DFT results

DFT (PBEsol) predicts that a (110)-oriented BrIRb2 surface in P4/mmm (14.2 Å slab) has an electron affinity of 1.73 eV. DFT (PBE) gives GaInAsSb in R3m a lattice constant a of 4.385 Å and a lattice constant c of 21.68 Å. As measured, InSe (phase not stated) has a formation enthalpy of -118 kJ/mol (powder, 298.15 K, uncertainty 13 kJ/mol, auxiliary data not documented, oxygen combustion calorimetry). DFT-LDA predicts that ε-InSe in P-6m2 (remark: doubtful: it includes the strain energy of another functional's geometry) has a formation energy of -0.47 eV/atom. DFT (PBE) predicts that the (100) surface of PdNiSi2 in Pmn21 (5.1 Å film) (remark: doubtful: it includes the strain energy of another functional's geometry) has a surface energy of 1.62 J/m2. MACE-MPA-0 (machine-learned potential) gives a (11-20)-oriented AlSiSr surface in P-6m2 (8.5 Å slab) a surface energy of 0.89 J/m2. In experiments on YCo4B (P6/mmm), the ordered moment is 0.6 μB (powder, for Co, neutron diffraction). TPSS gives YCo4B in P6/mmm a density of states within about 0.4 eV of the Fermi level of 1.062 states/eV per atom, a spin polarisation near the Fermi level of -55.91 % and a largest spin moment on one atom of 1.620 μB. DFT-LDA gives a (110) surface slab of FeTi (thickness ≈ 12 Å, Ru substituted for the outermost Fe) a work function of 4.96 eV. DFT (PBE) predicts that a neutral O interstitial defect in FeLiP in P4/nmm (24-atom supercell) has a largest shift of a host atom of 0.937 Å.